DFT (PBEsol) predicts that CaHgAs (P6₃/mmc) has a mean atomic volume of 24 A^3/atom.
DFT (PBE) predicts that TiNbRu2 (P4/mmm) (+2.4% shear strain between [110] and [001]) has an avg. NN distance rNN of 2.652 Å, a shortest Ru–X distance (X in the first shell) of 2.630 Å and a longest center-to-vertex distance in the Ru coordination polyhedron of 3.350 Å.
DFT (PBEsol) predicts that GaAl₂N₃ (Cm) (Cm ordering, 50% unlike pairs) has a crystal density of 4.261 g/cm³, an avg. NN distance rNN of 1.899 Å, a unit cell dimension a of 11.48 Å, a b lattice parameter of 3.136 Å, a c-axis length of 7.419 Å and a β angle of the conventional unit cell of 104.8 deg.
DFT (PBE) gives Zr4S5Se3 (Pm) a calculated bandgap energy of 0.4 eV.
SCAN predicts that NiZnInBi (P3m1) (+0.5% (0001) biaxial strain) has an electronic density of states near the Fermi level (within about 0.2 eV) of 0.374 states/eV per atom and an average vF of 8.182 10⁵ m/s.
MACE-MPA-0 (machine-learned potential) predicts that beta-hafnium has an E − E_hcp of 188.7 meV per atom.
DFT (r2SCAN) predicts that TiTaGeSi3 (C222) (-4.5% biaxial strain in the (010) plane) has a longest center-to-vertex distance in the Ti coordination polyhedron of 3.208 Å and an out-of-plane strain normal to (010) of 2.217 %.
DFT (PBEsol) predicts that Rb₃CrBr₆ (I4/mmm) (under an applied pressure of 4 GPa) has a mean atomic volume of 33 A^3/atom.
DFT (PBEsol) predicts that MnCoNiGe (F-43m) has a mean atomic volume of 12 A^3/atom.
GFN1-xTB (tight binding) gives ordered Si₀.₅Ge₀.₅ (P3m1) (under biaxial strain of +3.6% in the (0001) plane, other dimensions fixed) an elastic strain energy of 30.02 meV per atom and a half-trace of the in-plane stress tensor (compression negative) of 5.065 GPa.
DFT (r2SCAN) gives ThCrSe₃ (Cmcm) an electronic density of states near the Fermi level (within about 0.2 eV) of 0.423 states/eV per atom, a spin polarization P close to the Fermi level of 69.05 % and a maximum spin magnetic moment on a single atom of 3.298 μB.
DFT (r2SCAN) gives Al₂Cu (C2/m) (+0.5% (001) biaxial strain) a longest center-to-vertex distance in the Al coordination polyhedron of 2.859 Å and an out-of-plane strain normal to (001) of -0.459 %.
DFT-LDA predicts that TiMoS2Se2 (P3m1) (remark: doubtful: it includes the strain energy of another functional's geometry) has a formation energy of -1.0 eV atom⁻¹.
DFT (r2SCAN) predicts that MoReS₃Te (P3m1) has an electronic density of states near the Fermi level (within about 0.2 eV) of 0.350 states/eV per atom.
DFT (r2SCAN) predicts that rutile germania (P4₂/mnm) (remark: doubtful: it includes the strain energy of another functional's geometry) has an energy relative to the P41212 phase of -105.8 meV per atom.
DFT (PBEsol) predicts that NbTe4 (P4/mcc) has a crystal density of 7.012 g/cm³, an avg. NN distance rNN of 2.867 Å, a unit cell dimension a of 6.497 Å, a c-axis length of 6.770 Å and an average nearest-neighbor distance at the 8-coordinate Nb site of 2.867 Å. Measurements on it find a = 6.499, c = 6.837 Å (tP10 subcell, subcell of the true structure).
revPBE+D3(BJ) gives ordered In₀.₅Ga₀.₅AlS₃ (R3) a calculated direct gap Eg,dir of 1.538 eV.
DFT (r2SCAN) predicts that BaCu2Se2 (I4/mmm) has a mean atomic volume of 22 A^3/atom. In experiments on BaCu2Se2 (I4/mmm), the volume is 21.52 Å³/atom (diffraction).
DFT-LDA predicts that Fe₂Co₃Ni (P3m1) (+3% (11-20) biaxial strain) has a net magnetic moment μ of 1.8 μ_B/atom.
PET-OMat-S (machine-learned potential) gives rock salt boron phosphide a mean atomic volume of 10 A^3/atom. Experimentally, BP (F-43m) has a volume of 11.68 Å³/atom (diffraction).
PET-OMAD-S (machine-learned potential) gives ordered Hf₀.₅Ti₀.₅Si₂ (Amm2) (-1.5% (010) biaxial strain) a mean atomic volume of 15 A^3/atom.
CHGNet 0.3.0 (machine-learned potential) gives anatase titania (I4₁/amd) (under biaxial strain of +1.6% in the (100) plane, other dimensions fixed) an elastic strain energy of 6.020 meV per atom and a half-trace of the in-plane stress tensor (compression negative) of 5.212 GPa.
rev-vdW-DF2 gives ordered SnS₀.₅Se₀.₅ (Pmn2₁) (+1% (010) biaxial strain) a mean atomic volume of 27 A^3/atom.
DFT (r2SCAN) predicts that fluorite-type cobalt disilicide has a minimum optical phonon frequency ω_min at the Γ point (imaginary modes negative) of 340.4 cm-1.